{"compound": "B20 PtAl", "space_group": "P2_13, #198", "method": "PBE", "lattice constant a [Å]": 4.916, "experiment": "a = 4.85 Å (cubic)"}
{"compound": "sulvanite Cu3NbS4", "space_group": "P-43m", "method": "LAK", "lattice constant a [Å]": 5.595, "experiment": "a = 5.501 Å (powder XRD)"}
{"compound": "B11 ZrAg", "space_group": "P4/nmm", "method": "PBEsol", "lattice constant a [Å]": 3.446, "c-axis lattice parameter [Å]": 6.524, "experiment": "a = 3.47 Å (TiCu type (B11))"}
{"compound": "trigonal CaZn2N2", "space_group": "P-3m1, #164", "method": "r²SCAN+D3", "lattice constant a [Å]": 3.424, "c-axis lattice parameter [Å]": 5.943, "experiment": "a = 3.464, c = 6.01 Å (powder X-ray diffraction)"}
{"compound": "TaV2 Laves phase", "space_group": "Fd-3m, #227", "method": "BLYP", "lattice constant a [Å]": 7.200, "experiment": "a = 7.16 Å (diffraction)"}
{"compound": "Gd2O3", "space_group": "Ia-3", "method": "HSEsol", "lattice constant a [Å]": 10.716, "experiment": "a = 10.812 Å (C-rare earth (bixbyite), not the stable form)"}
{"compound": "orthorhombic CsVO3 (cesium metavanadate)", "space_group": "Pbcm, #57", "method": "optB88-vdW", "lattice constant a [Å]": 5.417, "lattice parameter b [Å]": 12.151, "c-axis lattice parameter [Å]": 5.807, "experiment": "a = 5.393, b = 12.249, c = 5.786 Å (diffraction, on the paper's own axes)"}
{"compound": "D024 TiPd3", "method": "B3LYP", "lattice constant a [Å]": 5.583, "c-axis lattice parameter [Å]": 9.104, "experiment": "a = 5.48 Å (hexagonal)"}